Calculations on the (010) Cs2 Hg2 Sn1 Te4 surface (space group C2/m, no. 12) (d_slab = 9.4 Å) with r²SCAN+rVV10 yield a VBM depth below vacuum of 3.92 eV.
With r²SCAN+D3(BJ)-ATM, we obtain for the neutral tungsten vacancy (site 1 of 3) in Mo2 Ta1 W5 (space group Pbam, no. 55) (supercell size: 32 atoms) a DOS near E_F (about ±0.4 eV) of 0.519 states/eV per atom.
With PET-OMat-S (machine-learned potential), we obtain for lutetium-site scandium in Lu1 O2 (space group C2/m, no. 12) (1 out of 8) a substitution energy E_sub of 0.61 eV.
Calculations on Ag5 Ni2 Pt1 (space group Cmmm, no. 65) with r2SCAN meta-GGA yield a computed band gap of 0.00 eV.
Calculations on a neutral Cu-on-Se antisite (site 2 of 2) in YScCu2O2Se2 (space group P4mm) (32-atom cell) with r2SCAN meta-GGA yield a mean outward relaxation of the nearest neighbours around the defect of -0.087 Å and a max. displacement of host atoms of 0.101 Å.
Calculations on the (11-20) Ag1 Cu2 Ni1 surface (space group R3m, no. 160) (d_slab = 7.9 Å) with r2SCAN meta-GGA yield an average distance from each atom to its closest neighbor of 2.450 Å, a film thickness t from the outermost nuclear positions of 7.186 Å and a minimum distance between any two atoms of 2.340 Å.
Experiment gives MgTa2O6 (P42/mnm) a band gap of 4.28 eV (absorption edge in optical transmission). With DD-RSH-CAM, we obtain for MgTa2O6 (space group C2/m) a computed band gap of 7.33 eV.
Calculations on Cr substituting for Fe (site 1 of 4) in Fe7Co (space group P4/mmm) (1 in 28) with GGA-PBEsol (remark: doubtful) yield an a of 3.959 Å, a length of lattice vector c of 5.598 Å, an average distance from the impurity site to the 8 nearest atoms of 2.422 Å and a relative variation of the volume per atom of 0.251 %.
Calculations on Si substituting for Bi in a sheet of SrBiSe2F (1 in 4) with HSE06 hybrid DFT (remark: doubtful) yield a total spin moment m_s of the cell of 0.500 Bohr magnetons, a maximum spin magnetic moment on a single atom of 0.126 Bohr magnetons and a computed maximum gap around the Fermi energy of 0.200 eV.
With PET-OMat-S (machine-learned potential), we obtain for Hf4ZrSTe9 (space group Cm) (remark: doubtful: it includes the strain energy of another functional's geometry) a ΔE_f of -0.91 eV per atom.
Calculations on the (110) C3 Hf4 N1 surface (space group P4/mmm, no. 123) (d_slab = 9.2 Å) with r2SCAN meta-GGA yield an electron work function of 3.37 eV.
Calculations on Cd1 S4 Sn3 (space group Pm-3m, no. 221) with LAK yield a DOS near E_F (about ±0.4 eV) of 0.111 states/eV per atom.
With r2SCAN meta-GGA, we obtain for Cl1 F1 Rb1 (space group I4/mmm, no. 139) (remark: doubtful) a hole conductivity effective mass (directional harmonic mean) of 3.676 mₑ.
Calculations on MgCdZnSe2S (space group C2) with DFT-LDA yield a hole conductivity effective mass (directional harmonic mean) of 0.341 mₑ and a mixing energy relative to MgCdZnS3 and MgCdZnSe3 in the Imm2 structure of 3.986 meV per atom.
With CHGNet 0.3.0+D3(BJ) (machine-learned potential), we obtain for In2Ta2CO7 (space group P1) (far pair) a pair interaction energy (negative = attractive) of -1.027 eV.
With SevenNet-l3i5+D3(BJ) (machine-learned potential), we obtain for the neutral yttrium vacancy (next to 6 Sb) in Bi1 Sb3 Y4 (space group Pm-3m, no. 221) (32-atom simulation cell, with respect to the elemental phases) a defect formation energy of 4.13 eV.
With GGA-PBEsol, we obtain for La1 Pd1 Sn1 (space group Pnma, no. 62) a DOS near E_F (about ±0.4 eV) of 0.704 states/eV per atom.
Calculations on Y5GaAl4 (space group P4/mmm) with DFT-LDA yield a DOS near E_F (about ±0.2 eV) of 0.393 states/eV per atom.
With r²SCAN+SOC, we obtain for the (010) surface of Pu (space group Fddd) (6.9 Å film) (remark: doubtful: it includes the strain energy of another functional's geometry) a surface formation energy of 1.90 J/m2.
Calculations on Al3 Mo4 Nb8 Ta1 (space group Pm-3m, no. 221) with GGA-PBEsol yield a volume of 16.6 Å³/atom.
Calculations on the (100) Ag2 Ni1 O2 Se2 Sr2 surface (space group I4/mmm, no. 139) (d_slab = 5.9 Å) with GGA-PBEsol yield an electron work function of 3.86 eV.
Calculations on S substituting for P (9-fold site) in MgCo6P4 (space group P-6m2) (1 in 12) with r²SCAN+SOC yield a DOS near E_F (about ±0.4 eV) of 0.556 states/eV per atom.
With HSE06 hybrid DFT, we obtain for Cd1 S2 Se2 Zn3 (space group Pm, no. 6) a computed maximum gap around the Fermi energy of 2.397 eV and a computed electronic gap between occupied and empty levels of 2.397 eV.
With HISS, we obtain for P1 S1 Y1 (space group Pnma, no. 62) a computed maximum gap around the Fermi energy of 1.148 eV and a computed electronic gap between occupied and empty levels of 1.148 eV.